Formula; Space group; Theory; Average volume per atom [Å³ per atom]; experimental value
Pt4GeSi; No. 12; PET-OMAD-S (machine-learned potential); 15.8; -
B1 CsBr; -; LDA; 43.3; -
Ba2ZrPbO6; No. 225; GGA-PBE; 15.9; -
TaGe2; Fddd; PET-MAD-S 1.6 (machine-learned potential); 15.9; TaGe2 (P6222): volume = 15.79 Å³/atom (diffraction)
InAl4P3As2; No. 160; PET-OMat-S (machine-learned potential); 23.0; -
NaBaSrO6Cl; No. 216; GGA-PBEsol; 12.3; -
TiNbCoRu; No. 74; MACE-MPA-0 (machine-learned potential); 14.7; -
α-Al; -; PET-MAD-S 1.6 (machine-learned potential); 15.9; volume = 16.41 Å³/atom (diffraction)
WMoSe4; C2/m; PBE+D3(BJ); 19.8; -
In9AlGa2As12; No. 8; PBE+D3(BJ); 27.3; -
zinc-blende CdTe; No. 216; PET-MAD-S 1.6 (machine-learned potential); 35.2; volume = 34.01 Å³/atom (diffraction)
Ta3Nb3C2N; P3; PET-MAD-S 1.6 (machine-learned potential); 13.7; -
Ag2Nb2N3F3; No. 5; SevenNet-0 (machine-learned potential); 13.5; -
ScAlO3; No. 167; r²SCAN; 9.4; ScAlO3 (Pnma): volume = 9.30 Å³/atom (diffraction)
anti-Ruddlesden–Popper Ca4As2O; I4/mmm; PET-MAD-S 1.6 (machine-learned potential); 22.6; -
Mo2ZrTiO8; No. 21; PET-OMat-S (machine-learned potential); 13.3; -
Ba; No. 229; GGA-PBEsol; 58.3; volume = 62.50 Å³/atom (5 K, diffraction)
Cu3TaSe3S; No. 160; r²SCAN; 22.3; -
Tl2TiF6; No. 164; LDA; 14.6; -
SiGe5N8; I-4; PET-OMat-S (machine-learned potential); 11.3; -
Cd2SSe; No. 156; Stillinger-Weber (force field); 26.2; -
NaLiNb2O6; R3; MACE-MPA-0 (machine-learned potential); 12.0; -
Ti4Ni4Si3Ge; P-43m; MACE-MPA-0+D3(BJ) (machine-learned potential); 14.1; -
L10 NiPt; No. 123; MEAM (force field); 13.0; -
GeSi2; C2/m; GGA-PBE; 21.5; -
Ga4Te2SeS; No. 8; MACE-MPA-0+D3(BJ) (machine-learned potential); 26.3; -
GeSiCSn; No. 156; PET-OMAD-S (machine-learned potential); 18.3; -
Al4N3As; No. 38; GGA-PBEsol; 13.0; -
CuSe; F-43m; r²SCAN; 20.1; CuSe (P63/mmc): volume = 19.31 Å³/atom (diffraction)
In5GaN6; P31m; GFN1-xTB (tight binding); 16.5; -
Sb4Se3Te3; Pm; r²SCAN+D3(BJ); 29.9; -
Al3P2As; No. 156; GGA-PBEsol; 21.3; -